- orthorhombic BiNbO₄: DFT (r2SCAN) V/N 14.0 Å^3/atom [experiment: volume = 13.83 Å³/atom (diffraction)]
- I41/amd Mo2N(101) on Cm ScAl3N4(010) [wurtzite (11-20)]: r²SCAN+rVV10 (remark: this method failed a lab check: work of separation) W_sep 3.00 J m⁻²